[r²SCAN] RhPd₂Bi (P4/mmm): atomic volume = 17 A^3/atom
[r²SCAN] sodium zinc antimonide (NaZnSb) (P4/nmm): atomic volume = 24 A^3/atom; vs lab value: volume = 24.61 Å³/atom (diffraction)